Simulation summary

According to BLYP, B2 GdRh has a lattice constant a of 3.520 Å. Experimentally, it has a = 3.435 Å (diffraction).

According to optB88-vdW, Fe2VSn (Fm-3m) has a lattice constant a of 6.002 Å. Experiment gives it a = 5.959 Å (diffraction).

According to DFT-PBEsol, orthorhombic CaCl2 (Pnnm) has a lattice constant a of 6.202 Å, a lattice constant b of 6.415 Å and a lattice constant c of 4.127 Å. Measurements on it find a = 6.24, c = 4.2 Å (on the paper's own axes).

According to DFT-PBE, Cu1 La1 O1 S1 (P4/nmm) has a lattice constant a of 3.997 Å and a lattice constant c of 8.560 Å. Experimentally, it has a = 3.993, c = 8.553 Å (ZrCuSiAs type).

According to MS2, Al1 Re2 (I4/mmm) has a lattice constant a of 2.968 Å and a lattice constant c of 9.557 Å. When it is measured, a = 2.98, c = 9.58 Å (powder).

At the LAK level, orthorhombic perovskite LaGaO3 shows a lattice constant a of 5.561 Å, a lattice constant b of 7.875 Å and a lattice constant c of 5.569 Å. Measurements on it find a = 3.875 Å (perovskite, on the paper's own axes).

According to DFT-PBEsol, Ag2 Nb1 P2 S8 (Pnma) has a lattice constant a of 12.104 Å, a lattice constant b of 26.313 Å and a lattice constant c of 6.742 Å. When Ag2 Nb1 P2 S8 (Pnma) is measured, a = 12.219, b = 26.372, c = 6.752 Å (diffraction, on the paper's own axes).

According to HSE06+D3, Bi7 F11 O5 (C2) has a lattice constant a of 13.448 Å, a lattice constant b of 5.482 Å, a lattice constant c of 9.111 Å and a cell angle β of 95.78 degrees. When Bi7 F11 O5 (C2) is measured, a = 13.524, b = 5.529, c = 9.189 Å (293 K, powder X-ray diffraction, on the paper's own axes).